First-principles data

We ran r2SCAN on As_N (site 1 of 2) in TaNbN (P31m, no. 157) (1/9 substitution) and found that its substitution energy is 5.20 eV.
We ran PBE+D3 on ordered Sn0.5Ge0.25Si0.25 (R3m, no. 160) and found that its calculated gap between filled and empty levels is 0.000 eV.
We ran HSE06@PBE on a (11-20)-oriented film of GaAlPSb (~8 Å thick, indexed on the ordered crystal's axes) and found that its calculated smallest direct gap is 1.739 eV.
When cobalt triphosphide (Im-3, no. 204) is calculated with PBE, the lattice constant a is 7.718 Å. In experiments on CoP3 (Im-3), a = 7.707 Å.
We ran PBE on a (110) film of FeRh (about 11 Å thick) and found that its lattice constant a is 3.008 Å, its lattice constant b is 4.254 Å, its mean distance to the nearest neighbour is 2.566 Å and its height between the outermost atoms is 8.582 Å.
We ran PBE on Cu_Co in RuCoPtNi (P4mm, no. 99) (dopant: Cu, 25%) (remark: doubtful) and found that its density of states within about 0.4 eV of the Fermi level is 1.338 states/eV per atom, its net spin moment of the cell is 2.742 μB and its largest spin moment on one atom is 1.103 μB.
When the (10-10) surface of Sn3PtTe8 (P-3m1) (3.7 Å film) is calculated with PBEsol (remark: doubtful: it includes the strain energy of another functional's geometry), the surface energy is 0.33 J/m2.
We ran PET-OMat-S (machine-learned potential) on Pb2Sn2Te3Se (I4/mmm) and found that its formation energy is -0.37 eV/atom.